CsC₂O₂ (No. 12) was studied in PBEsol (remark: without LO-TO splitting), where its ω_max(Γ) equals 1774 1/cm.

Within HSE12s, AlNi (No. 59) (remark: without LO-TO splitting) is found to have an ω_max(Γ) of 352 1/cm.

Within PBEsol, LiInSeTe (R3m) (remark: without LO-TO splitting) is found to have an ω_max(Γ) of 349 1/cm.

TiNiCuAl (F-43m) (at 12 GPa) was studied in PBEsol (remark: without LO-TO splitting), where its ω_max(Γ) equals 348 1/cm.

MgHg₂PbTe₄ (No. 82) was studied in MACE-MPA-0 (machine-learned potential) (remark: without LO-TO splitting), where its ω_max(Γ) equals 204 1/cm.

cubic SnO₂ (No. 205) was studied in N12 (remark: without LO-TO splitting), where its ω_max(Γ) equals 641 1/cm. As measured, SnO2 (rutile, P42/mnm) has a highest zone-centre phonon of 782 cm⁻¹ (single crystal, B2g, Raman active).

Within PBEsol, Zn₂Cd₄SeS₃Te₂ (No. 5) (under biaxial strain of -4.5% in the (001) plane) (remark: without LO-TO splitting) is found to have an ω_max(Γ) of 299 1/cm.

CaMn2O8 (P-3m1) was studied in vdW-DF2 (remark: without LO-TO splitting), where its ω_max(Γ) equals 941 1/cm.

SnZrS₂Se₂ (No. 164) was studied in r2SCAN+rVV10 (remark: without LO-TO splitting), where its ω_max(Γ) equals 340 1/cm.

Within r2SCAN+D3(BJ), ZrTiPt2Si2 (P-4m2) (-0.8% biaxial strain in the (100) plane) (remark: without LO-TO splitting) is found to have an ω_max(Γ) of 371 1/cm.

Within PBEsol, RbLiCdTe2 (I-4m2) (remark: without LO-TO splitting) is found to have an ω_max(Γ) of 278 1/cm.

PbGe₃Si (No. 44) (ε_[010] = -3%, uniaxial) was studied in PET-MAD-S 1.6 (machine-learned potential) (remark: without LO-TO splitting), where its ω_max(Γ) equals 428 1/cm.

Within AM05, antiperovskite PbSr₃O (under biaxial strain of +2% in the (110) plane) (remark: without LO-TO splitting) is found to have an ω_max(Γ) of 240 1/cm.

Within MACE-MPA-0+D3(BJ) (machine-learned potential), W₂V₂O₁₁ (No. 166) (remark: without LO-TO splitting) is found to have an ω_max(Γ) of 979 1/cm.

CO2 (Pa-3) (at 6 GPa) was studied in rVV10 (remark: without LO-TO splitting), where its ω_max(Γ) equals 2327 1/cm. Experimentally, CO2 (alpha-CO2 (cubic), Pa-3) has a highest zone-centre phonon of 2344 cm⁻¹ (film, 65 K, infrared transmission spectroscopy).

Within PBEsol, Al₂TaHf (No. 65) (remark: without LO-TO splitting) is found to have an ω_max(Γ) of 323 1/cm.

AgPd₃ (No. 221) (under biaxial strain of -1.5% in the (001) plane) was studied in PBEsol (remark: without LO-TO splitting), where its ω_max(Γ) equals 227 1/cm.

Within HSE06, Y₂LaO₄I (No. 123) (remark: without LO-TO splitting) is found to have an ω_max(Γ) of 535 1/cm.

Sn₇C (No. 25) was studied in LDA (remark: without LO-TO splitting), where its ω_max(Γ) equals 509 1/cm.

Zn₃Hg₂Cd₃S₈ (No. 156) (-3% (0001) biaxial strain, out-of-plane dimension fixed) was studied in PBEsol (remark: without LO-TO splitting), where its ω_max(Γ) equals 361 1/cm.

Mo₂W (No. 2) was studied in PET-MAD-S 1.6 (machine-learned potential) (remark: without LO-TO splitting), where its ω_max(Γ) equals 221 1/cm.

Within CHGNet 0.3.0 (machine-learned potential), Al₃Ni₅ (No. 65) (under biaxial strain of +2% in the (010) plane) (remark: doubtful: it relaxed to a cell whose proportions differ from the given one's by over 8%; without LO-TO splitting) is found to have an ω_max(Γ) of 311 1/cm.

AsSeCl (P3m1) was studied in LDA (remark: without LO-TO splitting), where its ω_max(Γ) equals 281 1/cm.

Within r2SCAN, ordered Sn₀.₄Si₀.₁Ge₀.₅ (No. 160) (under 1 GPa pressure) (remark: without LO-TO splitting) is found to have an ω_max(Γ) of 372 1/cm.

Within PET-OMat-S (machine-learned potential), GaLiY (No. 194) (under 4 GPa pressure) (remark: without LO-TO splitting) is found to have an ω_max(Γ) of 434 1/cm.

Co₂LiSi (No. 225) (fixed MnCo₂Si cell) was studied in AM05 (remark: without LO-TO splitting), where its ω_max(Γ) equals 505 1/cm.

Be₄CdS₄Se (No. 119) was studied in r2SCAN (remark: without LO-TO splitting), where its ω_max(Γ) equals 628 1/cm.

GeBi₄Te₇ (No. 164) (under biaxial strain of -2% in the (0001) plane) was studied in rVV10 (remark: without LO-TO splitting), where its ω_max(Γ) equals 145 1/cm.

Within PET-OMat-S (machine-learned potential), HfBaP₂ (No. 166) (remark: without LO-TO splitting) is found to have an ω_max(Γ) of 313 1/cm.

Within r2SCAN, Y₂KF₇ (No. 65) (fixed KSc₂F₇ cell) (remark: without LO-TO splitting) is found to have an ω_max(Γ) of 660 1/cm.

Within r2SCAN, Zn₂Co₂Ge (No. 164) (ε_[112̄0] = -2.4%, uniaxial) (remark: without LO-TO splitting) is found to have an ω_max(Γ) of 308 1/cm.

Within PBEsol, Ti₄C₃N (No. 123) (remark: without LO-TO splitting) is found to have an ω_max(Γ) of 650 1/cm.